DFT results

compound & space group & system & experimental value & theory & remark & result \\
\hline
Bi$_{2}$S$_{5}$ & Ama2 & - & - & r2SCAN+rVV10 & - & calculated band gap E$_{g}$ 0.51 eV \\
Mo$_{4}$P$_{3}$Te$_{2}$ & R3m & - & - & optB88-vdW & - & total magnetic moment per atom 0.00 μB/atom \\
PrNdW$_{2}$N$_{6}$ (11$\bar{2}$) surface & Pc & - & - & r2SCAN & may be polar & E$_{surf}$ 1.64 J m-2 \\
BeS$_{2}$ & Pa$\bar{3}$ & - & - & HSE06 & without LO-TO splitting & maximum zone-center phonon frequency (no LO-TO splitting) 542 cm^-1 \\
VW$_{6}$O$_{12}$ & R3 & - & - & r2SCAN & - & cell volume per atom 12.8 Å³ per atom \\
KHg2 & Imma & (103) surface & - & r2SCAN & - & WF 2.89 eV \\
InSb3O6 & C2 & (22-1) surface & - & r2SCAN+rVV10 & may be polar & E$_{surf}$ 0.80 J m-2 \\
Ca$_{2}$Hf$_{2}$OF$_{12}$ & Cm & element: O & - & BSE on r2SCAN & - & BSE core-exciton binding energy of the first O K-edge peak 8.7 eV; linear dichroism in O K-edge XAS 23.20 Mb \\
Ti$_{2}$O$_{3}$ & Immm & - & Ti2O3 (R-3c): volume 10.53 Å³/atom (diffraction) & r2SCAN & - & cell volume per atom 10.5 Å³ per atom \\
TlCuO & Pnma & - & - & r2SCANh & - & cell volume per atom 20.0 Å³ per atom \\
La$_{3}$CBr$_{6}$ & P$\bar{1}$ & - & - & r2SCAN & - & total magnetic moment per atom 0.00 μB/atom \\
orthorhombic BiFeO$_{3}$ & - & - & BiFeO3 (R3c): bulk modulus 100 GPa (powder, synchrotron XRD in a diamond anvil cell at room temperature) & r2SCAN+U & - & bulk modulus K 181 GPa \\
TlBi$_{2}$ & P6/mmm & - & - & r2SCAN+rVV10 & - & cell volume per atom 31.2 Å³ per atom \\
MgTa$_{3}$N$_{4}$ & P6$_{3}$/mmc & - & - & r2SCAN & - & spin polarization of the current (negative for minority spin) 0.00 %; ω$_{p}$,min over all directions 2.05 eV; highest Drude plasma frequency along any direction 3.56 eV; ρ × λ 17.1 10⁻¹⁶ Ω m²; resistivity–mean free path product along the most favorable axis 13.6 10⁻¹⁶ Ω m²; resistivity times electron mean free path along the axis where the product is largest 34.9 10⁻¹⁶ Ω m² \\
Hg$_{2}$CdZnBr$_{8}$ & R3m & wavelength: 355, thickness: 2000, diameter: 50, bias: 3, gap: HSE06, bands: semilocal & - & AMSET (on r2SCAN's bands) & - & μ$_{n}$ (photodiode) 15.4 cm² V⁻¹ s⁻¹; hole mobility in the photodiode 4.1 cm² V⁻¹ s⁻¹ \\
NaTaO3 & R3c & - & - & r2SCAN, of the electrons alone, at long wavelengths & - & birefringence 0.006; n 2.146 \\
ScTi3C3 & Pm-3m & - & - & r2SCAN & - & bulk modulus K 200 GPa \\
B2 ScRh & Pm-3m & - & - & r2SCAN & - & G 63 GPa; modulus of elasticity in tension 167 GPa \\
La$_{5}$CuGeS$_{4}$ & R3m & - & - & r2SCAN & - & cell volume per atom 24.7 Å³ per atom \\
MnAlSi & I4mm & - & - & Boltzmann equation in r2SCAN & - & proportion of κ$_{L}$ due to wave-like phonon tunnelling at 300 K (Boltzmann equation, r2SCAN) 0.35 %; max/min LTC anisotropy at 300 K (DFT-r2SCAN + BTE) 1.16; 300 K lattice thermal conductivity (LTC) in the lowest-κ direction from r2SCAN Boltzmann transport calculations 32.18 W m⁻¹ K⁻¹; mean fractional phonon linewidth at T = 300 K from r²SCAN Boltzmann transport calculations 0.50 %; orientationally averaged κ$_{lat}$ at 300 K from r2SCAN 35.6 W m⁻¹ K⁻¹ \\
CaSb$_{2}$O$_{4}$ & P4$_{2}$/mbc & - & - & r2SCAN & - & ρ 4.40 g/cm3; energy relative to competing phases 52 meV/atom; cohesive energy E$_{c}$ 4.62 eV atom⁻¹ \\
WSi & P$\bar{6}$m2 & - & - & r2SCAN, for the best-conducting or the mean polarisation & above a zero of ε1 at 1.44 eV that is too damped to count & lowest plasmon energy for the most conductive or the average polarisation 22.10 eV \\
L10 FePd & P4/mmm & (110) surface & - & r2SCAN & - & WF 4.50 eV \\
NaRhPdSb (112) surface & P4/nmm & - & - & PBEsol & - & E$_{surf}$ 0.58 J m-2 \\